When ordered scheelite-type Bi3FeMo2O12 is calculated with HSE06 hybrid DFT, the calculated electronic band gap is 3.60 eV.
We ran r²SCAN+D4 on As2OS2 (P-1, No. 2) and found that its calculated electronic band gap is 1.59 eV.
We ran an optimally tuned hybrid with spin-orbit coupling on cubic pyrochlore Cd2Nb2O7 and found that its calculated electronic band gap is 3.77 eV.
When Ho2MgTiO6 (P21/c, No. 14) is calculated with HSE06 hybrid DFT (remark: 4f levels left out), the calculated electronic band gap is 4.99 eV.
When MgZn2-type KNa2 is calculated with r2SCAN meta-GGA, the calculated electronic band gap is 0.00 eV.
We ran r²SCAN+rVV10 on Zr7N8 (P-1, No. 2) and found that its calculated electronic band gap is 0.00 eV.
We ran HSE06 hybrid DFT on Cd2SiS4 (I-4) and found that its calculated electronic band gap is 3.16 eV.
We ran QSGW on Ruddlesden-Popper Sr2TiO4 (I4/mmm) and found that its calculated electronic band gap is 4.77 eV. In experiments on it, the band gap is 3.33 eV (Ruddlesden-Popper n=1 layered perovskite, tetragonal, powder, UV-Vis diffuse reflectance).
We ran r2SCAN meta-GGA on Y11Mg9Ni4 (Cmmm, No. 65) and found that its calculated electronic band gap is 0.00 eV.
We ran DD-r²SCANH with spin-orbit coupling on Ba5Bi2O2 (Ima2, No. 46) and found that its calculated electronic band gap is 1.29 eV.
We ran r2SCAN meta-GGA on Ce3Sn5 (Cmcm) and found that its calculated electronic band gap is 0.00 eV.
We ran r²SCANh on Ag2InBSe4 (I-4, No. 82) and found that its calculated electronic band gap is 1.55 eV.